DFT results

At the DFT-PBE level, cubic aluminum antimonide (-4.5% biaxial strain in the (001) plane) (remark: without LO-TO splitting) shows a highest optical phonon frequency at Γ of 325 cm-1. Experiment gives unstrained AlSb (F-43m) a highest zone-centre phonon of 319 cm⁻¹ (infrared reststrahlen reflectivity). According to PET-MAD-S 1.6 (machine-learned potential), Ge3Si in P63mc (remark: without LO-TO splitting) has a highest optical phonon frequency at Γ of 392 cm-1. At the PET-MAD-S 1.6 (machine-learned potential) level, rock-salt PbSe in Fm-3m (+0.8% uniaxial strain along [110]) shows a lowest optical phonon frequency at Γ (imaginary shown as negative) of 39.86 cm-1. According to rigid-ion Morse (force field), K2NiF4-type strontium orthostannate in I4/mmm (-2% biaxial strain in the (100) plane) has an average volume per atom of 14.6 Å³ per atom. At the DFT-PBEsol level, the Ni-Pd compound NiPd in P-3m1 shows a bulk modulus B_0 of 206 GPa. According to DFT-PBE, PbSiGe2 in P3m1 (+0.75% biaxial strain in the (0001) plane) has an average volume per atom of 27.4 Å³ per atom. At the optB88-vdW level, w-BN in P63mc shows an average volume per atom of 6.0 Å³ per atom. Experimentally, BN (F-43m) has a volume of 5.91 Å³/atom (diffraction). According to DFT-PBE, the molybdenum chromium carbide Mo2CrC2 in P4/mbm has a largest single-site spin moment (m_max) of 0.000 μ_B.